Simulation summary

Compound, Space group, Case, Theory, Remark, Result, observed
Ag2MgSnS4, "I-42m, No. 121", -, r²SCAN, -, net spin moment 0.00 μB per atom, -
Cr8AlSi3B8, "Immm, No. 71", -, GGA-PBEsol, -, bulk modulus 276 GPa, -
RuAl2, "I4/mmm, No. 139", -, "Boltzmann transport at a constant relaxation time (r2SCAN's bands fitted to HSE06's, with spin-orbit coupling)", -, "Seebeck coefficient at 600 K and an electron concentration of 10²⁰ cm⁻³ in the constant relaxation time approximation -343 uV/K; hole conductivity effective mass m*c (p = 10²⁰ cm⁻³, T = 600 K) 0.24 m₀; CRTA Seebeck coefficient α at a p-type carrier density of 10²⁰ cm⁻³ and 600 K 153 uV/K; n-type power factor anisotropy at 600 K (best-axis peak over worst-axis value at the same doping) 1.4; thermoelectric power factor (PF) anisotropy ratio, best/worst axis, with hole doping optimised for the best axis (T = 600 K) 1.6; Nv*K* for electrons (n = 10²⁰ cm⁻³, T = 600 K) 7.2", -
Na2BaO, "P4/nmm, No. 129", -, r²SCAN, -, formation energy -1.36 eV per atom, -
Al2SeS2, "P3m1, No. 156", -, HSE06+D3, -, volume per atom 19.8 Å³/atom, -
LiCu2Mn6Te9, "Cm, No. 8", -, GGA-PBEsol, -, maximum local magnetic moment 3.83 μ_B; saturation magnetization 0.00 T; abs((N_↑ − N_↓)/(N_↑ + N_↓)) at EF 0.00 %; E(lowest non-FM order) − E(FM) -29 meV per magnetic atom, -
Cu3VO4, "I-42m, No. 121", -, "r2SCAN+U with independent particles and r2SCAN+U's gap, where absorption reaches 1 per μm", "by direct transitions alone, 0.54 eV above the indirect gap", threshold energy hν for an absorption coefficient of 1 per micron 1.67 eV, -
WMoO6, "P-1, No. 2", (001)-oriented surface, r2SCAN+U, -, E_vac − E_VBM 7.82 eV, -
Ba8ZrTi7O24, I4mm, -, r2SCANh, -, volume per atom 13.1 Å³/atom, -
Li4MoO5, "P-1, No. 2", -, r²SCAN, -, G 57 GPa; E 141 GPa, -
KCo2Al8Si, "Cmmm, No. 65", "(010)-oriented surface, ISPIN = 1", r²SCAN, -, surface energy 1.20 J/m^2, -
ZnGaPS, "R3m, No. 160", -, HSE, -, electron complexity factor (HSE06) 3.2; HSE06 conduction-band effective mass in the light-mass direction 0.27 m₀; largest principal electron effective mass (HSE06) 0.44 m₀; minimum vertical separation between the two lowest conduction bands near the CBM (HSE06) 0.23 eV; assured electron Fermi-surface complexity factor Nv*K* at the HSE06 level 1.9; assured HSE06 electron DOS effective mass 0.45 m₀, -
Li5MgPd3GeSb2, Imm2, -, "r2SCAN+rVV10, for the best-conducting or the mean polarisation", -, lowest plasmon energy ħω_p (highest-conductivity or averaged polarization) 2.07 eV, -
L10 CoNi, "P4/mmm, No. 123", "double counting: fixed, bands: r2scan, kelvin: 600", "r2SCAN+DMFT at 600 K with a fixed double counting, paramagnetic, with an assumed rate for phonons", -, electrical resistivity at 600 K from dynamical mean-field theory 30 μΩ·cm, -
In9O8, "Fm-3m, No. 225", (311)-oriented surface, r²SCAN, -, surface energy 0.46 J/m^2, -
DyTa3S6, P6322, -, r²SCAN, -, bulk modulus 97 GPa, -
HgAl2SiAs4, "I-42m, No. 121", -, r²SCAN, -, high-frequency dielectric constant ε∞ (r2SCAN) 10.89, -
Pb3BiNiNb3O13, P1, -, r²SCAN, -, bulk modulus 95 GPa, -
PdSb, "I4/m, No. 87", ISPIN = 1, r²SCAN, -, volume per atom 22.7 Å³/atom, PdSb (P63/mmc): volume = 20.10 Å³/atom (diffraction)
SrN4, "Pnma, No. 62", -, r²SCAN, -, ρ 3.32 g/cm3; decomposition energy ΔEd (compound minus competing phases) 67 meV atom⁻¹; cohesive energy per atom 4.52 eV per atom, -
Er2Hg3Ga, "P3m1, No. 156", -, r²SCAN, -, formation energy -0.53 eV per atom, -
Fe3Ag2Au3, P4/mmm, -, r²SCAN, -, ρ 13.11 g/cm3; cohesive energy per atom 3.76 eV per atom; D(EF) 0.408 per eV per atom, -
YCo2Si2, "I4/mmm, No. 139", spin-orbit: if heavy, "phonons alone in r2SCAN, at 300 K", -, "resistivity due to phonon scattering at room temperature, calculated with the r2SCAN functional and any correction for spin-orbit interaction 12.13 μΩ·cm; electron MFP at room temperature (r²SCAN, incl. SOC correction if any) 13.1 nm", -
Na4Bi2O, P2/m, "wavelength: 633, thickness: 10", r²SCAN, -, "CIELAB a* -1; color coordinate b* 1; chroma in the L*a*b* color space 2; total solar absorptance of a smooth, flat surface 35 %; daylight transmittance at a film thickness of 10 nm 73 %; hyperbolic bandwidth 1.87 eV", -
Zr3N4, "Pnma, No. 62", -, HSE, -, theoretical minimum direct band gap 2.02 eV; theoretical band-gap energy (incl. SOC) 2.01 eV; ρ 6.38 g/cm3; decomposition energy ΔEd (compound minus competing phases) -17 meV atom⁻¹, "band gap = 1.8 eV (optical absorption); Zr3N4 (cubic (c-Zr3N4), I-43d): band gap = 1.6 eV; Zr3N4 (phase not stated): density = 5.9 g/cm³"
AlP, "P42/mnm, No. 136", compare: structure, LDA against the same structure relaxed again, -, total energy in the local density approximation minus that of the lower structure in the attempt's report 74 meV atom⁻¹, -
Li2MgMn3GeAs2, "P4/nmm, No. 129", (001)-oriented surface, r²SCAN, -, surface energy 0.38 J/m^2, -
Ca6FeN5, C2, -, HSE, -, theoretical minimum direct band gap 1.86 eV, -
TcAlGe, P4/nmm, temperature: 300, r²SCAN, -, "maximum directional lattice thermal conductivity at room temperature from the Boltzmann transport equation with r2SCAN 23.72 W/m·K; isotope-pure κph at room temperature, averaged over directions (BTE, r2SCAN) 21.38 W/m·K; four-phonon scattering fraction for heat-carrying modes at room temperature from the Boltzmann transport equation with r2SCAN 6.0 %; thermal-conductivity-weighted median phonon mean free path at room temperature from r2SCAN BTE calculations 26.3 nm; a-axis lattice thermal conductivity at room temperature (r2SCAN, phonon BTE) 23.72 W/m·K; b-axis lattice thermal conductivity at room temperature from the Boltzmann transport equation with r2SCAN 23.72 W/m·K", -
BeTaNF4, "P4/nmm, No. 129", -, r2SCANh, -, high-frequency dielectric constant 2.99; minimum optical phonon frequency at q = 0 45 cm^-1; highest optical phonon frequency for q → 0 including the nonanalytic term 1052 cm^-1, -
ReOs6Ir, "Pmm2, No. 25", -, r²SCAN, -, net spin moment 0.00 μB per atom, -
PtSiS, P213, start: r²SCAN, G₀W₀@r2SCAN, -, minimum over k of Ec(k) − Ev(k) in r2SCAN-based G0W0 2.24 eV; direct QP gap minus fundamental QP gap (G_0W_0 from r2SCAN) 0.24 eV, -